Computed values

Calculations on Pt3PdGeSi3 [Pm] (+1% biaxial strain in the (010) plane, other dimensions held) with r²SCAN yield a mean nearest-neighbor separation of 2.438 Å, a shortest center-to-vertex distance in the Pd coordination polyhedron of 2.471 Å and a longest Pd–neighbour distance in the first coordination sphere of 3.032 Å.

Calculations on Cu3In2AlO6 [C2/m] (+1.5% biaxial strain in the (010) plane) with MACE-MPA-0 (machine-learned potential) yield a volume per atom of 13.2 Å³ per atom.

With MEAM (force field), we obtain for L12 Fe3Pt [Pm-3m] (-2.4% biaxial strain in the (001) plane) a volume per atom of 12.4 Å³ per atom. Experiment gives unstrained Fe3Pt (Pm-3m) a volume of 12.97 Å³/atom (diffraction).

With SevenNet-0 (machine-learned potential), we obtain for LiMn2Se4 [Fd-3m, #227] an incompressibility of 32 GPa.